Computed values

Task: estimate the DFT-r2SCAN result for Na$_2$SnSb$_2$ [I-42d, No. 122].
Answer: volume 32.8 Å³ per atom

Q: What does r2SCAN+rVV10 give for orthorhombic distrontium silicide?
A: The volume is 32.9 Å³ per atom.
Measurements on it find a volume of 33.35 Å³/atom (diffraction).

Task: estimate the r2SCAN+rVV10 result for cubic perovskite LiSrF$_3$.
Answer: volume 10.9 Å³ per atom

Q: What does DFT-r2SCAN give for L12 TiPd$_3$?
A: The volume is 14.9 Å³ per atom.
In the lab, it shows a volume of 13.94 Å³/atom (diffraction).

Task: estimate the DFT-r2SCAN result for Hf$_2$Zr$_3$S$_3$ [P-6m2, No. 187].
Answer: volume 19.4 Å³ per atom

Q: What does DFT-r2SCAN give for Pb$_4$AsSe$_3$ [R-3m, No. 166]?
A: The volume is 28.6 Å³ per atom.

Q: What does r2SCAN+rVV10 give for Ti2CO2 [P-3m1]?
A: The volume is 10.8 Å³ per atom.

Task: estimate the r2SCAN+rVV10 result for Ti$_2$(CN$_2$)N$_2$ [P-3m1, No. 164].
Answer: volume 10.4 Å³ per atom

Task: estimate the r2SCAN+rVV10 result for half-Heusler MgPdSb.
Answer: volume 20.6 Å³ per atom

Q: What does r2SCAN+rVV10 give for HgCdGeSe$_4$ [I-4, No. 82]?
A: The volume is 26.4 Å³ per atom.

Task: estimate the r2SCAN+rVV10 result for Ba3CaOCl6 [P63mc].
Answer: volume 27.7 Å³ per atom

Task: estimate the r2SCAN+rVV10 result for Y2IrI2 [P63/mmc].
Answer: volume 31.0 Å³ per atom